Simulation summary

Compound, Space group, System, Theory, Remark, Result, observed
B2 MnPt, Pm-3m, -, r2SCAN+rVV10, not the ground state; doubtful, density of states within about 0.2 eV of the Fermi level 0.554 states/eV per atom; mean Fermi velocity 4.807 10⁵ m/s; spin polarisation near the Fermi level -47.07 %, -
CuBr₂, -, freestanding sheet, LDA, -, magnetic moment 0.20 μB per atom, -
WPt₃Te₈, Imm2, -, rev-vdW-DF2, -, volume 26.2 Å³ per atom, -
VCuCl2F, C2/m, at 1.5 GPa, r2SCAN, -, longest distance from Cu to its first shell of neighbours 2.394 Å; change in volume -2.948 %, -
Ge₃Si₇, R3m, -, PET-MAD-S 1.6 (machine-learned potential), -, bulk modulus 82 GPa, -
Li₂Sn₂C₃, R3m, -, PBEsol, -, density of states within about 0.2 eV of the Fermi level 0.326 states/eV per atom, -
TiSn₂S₆, -, freestanding sheet, PBEsol, -, lattice constant a 3.552 Å; lattice constant b 18.69 Å; mean distance to the nearest neighbour 2.490 Å; height between the outermost atoms 2.959 Å; shortest distance from Ti to its first shell of neighbours 2.442 Å; longest distance from Ti to its first shell of neighbours 2.466 Å, -
InAl₅Sb₆, P3m1, -, PBEsol, -, volume 30.2 Å³ per atom, -
TiNbO₄, R3̄m, -, revPBE, -, density of states within about 0.2 eV of the Fermi level 0.615 states/eV per atom; spin polarisation near the Fermi level 97.50 %; largest spin moment on one atom 0.453 μB, -
4H-GaSe, -, (0001)-plane biaxial strain: +3%, PBE+D3(BJ), -, calculated band gap 0.15 eV, "GaSe (P63mc): band gap = 3.0 eV (film, 2 layers, 77 K, scanning tunnelling spectroscopy)"
GeBiSbTe₄, -, freestanding sheet, PBE, -, hole mass (harmonic mean over directions) 0.490 m_e, -
ZrSnO₄, Pnc2, -, r2SCAN, -, formation energy -2.81 eV per atom, -
NiPt₃Pd₂Au₂, Fmm2, "(010)-plane biaxial strain: +2.25%, cell clamped out of plane", PBE, doubtful, energy relative to the unstrained cell 20.03 meV/atom, -
PtSSe, P1̄, "P1̄-type order, 62% pairs of dissimilar atoms", LDA, doubtful: it includes the strain energy of another functional's geometry, energy relative to the C2/m order -5.355 meV/atom, -
W2MoVS8, Pmm2, -1% uniaxial strain along [001], PBE+D3(BJ), -, lattice constant a 3.157 Å; lattice constant b 11.90 Å; lattice constant c 5.409 Å; density 6.303 g/cm³; mean distance to the nearest neighbour 2.373 Å; shortest distance from Mo to its first shell of neighbours 2.376 Å, -
VCoSi, F4̄3m, -, PBEsol, -, lattice constant a 5.362 Å; density 5.945 g/cm³; mean distance to the nearest neighbour 2.322 Å; shortest distance from Si to its first shell of neighbours 2.322 Å; longest distance from Si to its first shell of neighbours 2.322 Å, -